Q: What does PET-OMAD-S (machine-learned potential) give for CdGeO<sub>3</sub> (#167)?
A: The volume is 10.4 A^3/atom.
As measured, CdGeO3 (C2/c) has a volume of 13.41 Å³/atom (diffraction).

Task: estimate the PET-MAD-S 1.6 (machine-learned potential) result for a neutral niobium-site vacancy (V<sub>Nb</sub>) in Nb<sub>2</sub>CP MAX phase (32-site supercell, all Δμ = 0 relative to the elemental phases).
Answer: ΔE<sub>f</sub> 3.90 eV

Task: estimate the r²SCAN result for a (111) film of RuGe2 (about 14 Å thick).
Answer: density of states within about 0.2 eV of the Fermi energy 0.636 states/eV per atom

Q: What does PBEsol give for AuMn (#221)?
A: The unit-cell edge length a is 3.137 angstrom.
In experiments on it, a = 3.255 Å (β, CsCl type).

Task: estimate the PBE+D3(BJ) result for Mg<sub>2</sub>AuCd(110) surface (#225) (4.7 Å thick film) (remark: doubtful: it includes the strain energy of another functional's geometry).
Answer: surface energy 1.05 J m⁻²

Q: What does HSE06@PBE give for SnSiGe<sub>2</sub>(110) surface (#122) (H-capped slab of thickness 6.3 Å)?
A: The ionization energy is 4.99 eV.

Task: estimate the PW91 result for TiSe(001) surface (#62) (6.3 Å thick film).
Answer: density of states within about 0.2 eV of the Fermi energy 0.969 states/eV per atom

Task: estimate the PBEsol result for zinc blende CuI(110) surface (6.3 Å thick film).
Answer: average nearest-neighbor distance ⟨d<sub>NN</sub>⟩ 2.541 angstrom, film thickness (nucleus to nucleus) 4.674 angstrom and closest atom–atom distance 2.517 angstrom

Task: estimate the PBEsol result for LaScSb (#139).
Answer: enthalpy of formation -0.91 eV/atom

Q: What does rigid-ion Morse (force field) give for BaSr<sub>2</sub>Sn<sub>3</sub>O<sub>9</sub> (#164)?
A: The volume is 13.7 A^3/atom.

Q: What does MACE-MPA-0+D3(BJ) (machine-learned potential) give for Ga<sub>4</sub>AlP<sub>5</sub>(100) surface (#119) (7.8 Å thick film)?
A: The surface energy is 1.01 J m⁻².

Q: What does PBE give for NaSi<sub>2</sub>N<sub>3</sub>(110) surface (#36) (14.3 Å thick film)?
A: The ionization energy is 4.42 eV.

Q: What does PBEsol give for a neutral aluminum antisite on the carbon site (Al<sub>C</sub>) (next to 6 Ti) in TiTaAlC (#164) (32-site supercell, all Δμ = 0 relative to the elemental phases)?
A: The ΔE<sub>f</sub> is 5.97 eV.

Q: What does RPBE give for a neutral nitrogen-site vacancy (V<sub>N</sub>) (site 2 of 8) in Ge<sub>4</sub>SnSiN<sub>8</sub> (#1) (cell size N<sub>atoms</sub> = 28) (remark: doubtful)?
A: The total magnetization of the cell is 0.481 Bohr magnetons and the maximum atom-resolved spin moment is 0.107 Bohr magnetons.

Task: estimate the r²SCAN result for Zr<sub>2</sub>CN(11-20) surface (#166) (4.9 Å thick film).
Answer: average nearest-neighbor distance ⟨d<sub>NN</sub>⟩ 2.250 angstrom, film thickness (nucleus to nucleus) 3.297 angstrom and closest atom–atom distance 2.237 angstrom

Q: What does PBEsol give for a copper-on-zinc substitution (Cu<sub>Zn</sub>) (site 2 of 2) in MgZnO<sub>2</sub> (#156) (sublattice concentration 1/8)?
A: The ΔE<sub>sub</sub> is 2.60 eV.

Q: What does PBE give for a boron-on-beryllium substitution (B<sub>Be</sub>) in BeBr<sub>2</sub> (#72) (B doping level: 25%)?
A: The total magnetization of the cell is 1 Bohr magnetons and the maximum atom-resolved spin moment is 0.150 Bohr magnetons.

Task: estimate the PET-OMAD-S (machine-learned potential) result for CaMoO<sub>4</sub>(001) surface (#88) (11.1 Å thick film).
Answer: surface energy 0.46 J m⁻²

Q: What does PBE+D3 give for the (100) surface of SrI2 (Pnma) (12.6 Å film)?
A: The calculated direct gap E<sub>g</sub>,dir is 3.875 eV.

Task: estimate the PBEsol result for the (010) surface of HfZrSi2 (Pmc21) (10.5 Å film).
Answer: average nearest-neighbor distance ⟨d<sub>NN</sub>⟩ 2.552 angstrom, film thickness (nucleus to nucleus) 9.433 angstrom and closest atom–atom distance 2.406 angstrom

Q: What does PBE give for PrYH<sub>6</sub> (#123)?
A: The calculated E<sub>gap</sub> is 0.00 eV.

Task: estimate the PBE result for MgCdGe<sub>2</sub>As<sub>4</sub> (#82).
Answer: aggregate shear-wave velocity V<sub>S</sub> 2.350 km s⁻¹ and Debye temperature from elastic wave velocities 263.7 K

Q: What does LDA give for phosphorus on a lattice site (P<sub>C</sub>) in C (#227) (sublattice concentration 1/32) (remark: doubtful)?
A: The total magnetization of the cell is 0.000 Bohr magnetons and the maximum atom-resolved spin moment is 0.000 Bohr magnetons.

Task: estimate the PBEsol result for TaWGeSi<sub>3</sub>(010) surface (#38) (6.9 Å thick film).
Answer: workfunction 4.37 eV